First-principles data

MgZnTe2 in I-42d was studied in PET-OMat-S (machine-learned potential), where its volume equals 32.0 Å³ per atom. Within r2SCAN, Rh2ZnIn2 in P4/mbm is found to have a volume of 17.2 Å³ per atom. Within r2SCAN, orthorhombic ordered CdSe0.25Te0.75 in Amm2, orthorhombic is found to have a volume of 33.6 Å³ per atom. Within r²SCAN+D3(BJ)-ATM, tetragonal KAgSe in P4/nmm, tetragonal is found to have a volume of 25.4 Å³ per atom. When it is measured, the volume is 25.84 Å³/atom (diffraction).